First-principles data

According to PET-OMat-S (machine-learned potential), CoBa$_{2}$Si in R3m (remark: without LO-TO splitting) has a highest phonon wavenumber at q = 0 (without LO–TO splitting) of 285 1/cm.

According to r2SCAN, Co$_{2}$Al$_{3}$ in P$\bar{3}$m1 has a lowest q = 0 optical phonon frequency ν$_{opt}$ (minus sign if imaginary) of 207.2 1/cm.

At the PBEsol level, beta-lanthanum metal shows a theoretical electronic band gap of 0.00 eV. Experimentally, La (Fm-3m) has a band gap of 0 eV (a metal, no gap).

According to HSE06, Sc$_{4}$Gd in I4/mmm (remark: doubtful) has a volume per atom of 27.0 A^3/atom.

According to TM, Ir$_{2}$VNbO$_{8}$ in Immm has a net magnetization of 0.08 μ_B/atom.

At the PET-OMat-S (machine-learned potential) level, Ti6In2N in P-3m1 (remark: without LO-TO splitting) shows a highest phonon wavenumber at q = 0 (without LO–TO splitting) of 547 1/cm.

At the PBEsol level, ZnCdRb$_{2}$P$_{2}$ in P$\bar{6}$m2 (remark: doubtful: the gap is so narrow that the bands may be crossed or inverted) shows a theoretical electronic band gap of 0.12 eV.

According to WC, chalcopyrite lithium gallium diselenide has a volume per atom of 23.4 A^3/atom. As measured, LiGaSe2 (Pna21) has a volume of 22.98 Å³/atom (diffraction).